Calculated properties

When C6H2B2Cl2O4 (P-1) is calculated with PBEsol+D3(BJ), the calculated band gap is 3.4 eV.
When MgIrAgIn (No. 215) is calculated with MACE-MPA-0 (machine-learned potential), the shear modulus (Hill average) is 29.13 GPa, the Young's modulus (Hill average) is 80.02 GPa, the highest zone-centre vibration of the computed cell is 246.4 cm⁻¹, the energy relative to the F-43m order is -5.721 meV/atom and the Poisson's ratio (Hill average) is 0.373.
In experiments on unstrained Fe2P2O7 (P21/c), the volume is 11.11 Å³/atom (298 K, diffraction). We ran r2SCAN meta-GGA on Fe$_{2}$P$_{2}$O$_{7}$ (ferrous pyrophosphate) (No. 12) (uniaxial strain ε = +0.5% along [010]) and found that its volume is 11 Å³/atom.
When CdMnGe (No. 129) (in the CdMnSi lattice) is calculated with r2SCAN meta-GGA, the magnetic moment is 0.0 μB/atom.
We ran PBEsol0 on C3H6CrN2O6 (P21/m) (-2.25% biaxial strain in the (001) plane, other dimensions held) and found that its calculated band gap is 3.6 eV.
When LuTiNO$_{2}$ (No. 74) is calculated with DFT (PBEsol), the calculated band gap is 0.3 eV.
When HfAl$_{2}$F$_{8}$ (No. 12) is calculated with evGW0@r2SCAN, the calculated band gap is 6.7 eV.
We ran r2SCAN+D3(BJ) on C5H8NO3PS (P21/c) (at 4.5 GPa) (remark: doubtful) and found that its electron effective mass is 5.69 m_e.
We ran OFR2 on TiWS$_{2}$Se$_{2}$ (No. 164) (+1% equibiaxial strain in (0001)) and found that its density of states within about 0.4 eV of the Fermi level is 0.272 states/eV per atom.
We ran DFT-LDA on C13H10N4Te5 (C2) (-0.75% biaxial strain in the (010) plane) and found that its calculated smallest direct gap is 1.200 eV.
When FeCoSi (No. 62) (under 7.5 GPa) is calculated with DFT (PBEsol), the density of states within about 0.4 eV of the Fermi level is 1.140 states/eV per atom, the spin polarisation near the Fermi level is -13.98 % and the largest spin moment on one atom is 0.475 μB.
We ran SevenNet-l3i5 (machine-learned potential) on BaTi$_{2}$TlO$_{6}$ (No. 8) and found that its volume is 17 Å³/atom.
We ran r2SCAN meta-GGA on HfV$_{2}$N$_{2}$ (No. 71) (in the HfTi$_{2}$N$_{2}$ lattice) and found that its elastic Debye temperature is 467.3 K.
When a sheet of MgCl2 (+1% biaxial strain in its plane) is calculated with DFT-LDA, the electron effective mass is 0.38 m_e.
We ran r2SCAN meta-GGA on Tl$_{14}$Mn$_{2}$O$_{9}$ (No. 143) and found that its magnetic moment is 0.0 μB/atom.
When SrSnN2O8 (C2/m) is calculated with r2SCAN-L (remark: doubtful), the hole mass (harmonic mean over directions) is 2.238 m_e.
We ran r2SCAN+D3(BJ) on C$_{2}$H$_{7}$NS (No. 9) (under 4.5 GPa) (remark: doubtful: two programs disagree under rVV10) and found that its electron effective mass is 1.04 m_e.
When VCrPt$_{6}$ (No. 123) is calculated with r2SCAN meta-GGA, the density of states within about 0.2 eV of the Fermi level is 0.934 states/eV per atom, the spin polarisation near the Fermi level is 44.87 % and the largest spin moment on one atom is 3.366 μB.
When ScPb$_{2}$TaO$_{6}$ (No. 14) is calculated with HSE06 hybrid DFT, the calculated smallest direct gap is 3.640 eV and the energy relative to the Fm-3m structure is -17.02 meV/atom.
When CrMoB$_{2}$ (No. 38) is calculated with mBEEF, the volume is 9 Å³/atom.
When BaRhPb$_{3}$ (No. 107) is calculated with BEEF-vdW, the volume is 31 Å³/atom.
We ran rev-vdW-DF2 on Se$_{2}$S (No. 5) (remark: doubtful: it relaxed to a cell whose proportions differ from the given one's by over 8%) and found that its hole mass (harmonic mean over directions) is 0.349 m_e, its shear modulus (Hill average) is 14.00 GPa, its Young's modulus (Hill average) is 34.74 GPa and its Poisson's ratio (Hill average) is 0.241.
When Ag$_{2}$CdZn$_{3}$Ga$_{2}$S$_{8}$ (No. 1) (under 8 GPa) is calculated with HSE06 hybrid DFT, the volume is 20 Å³/atom.
We ran DFT-LDA on C$_{2}$H$_{4}$O$_{2}$SSe (No. 7) (under 6 GPa) and found that its electron effective mass is 0.78 m_e.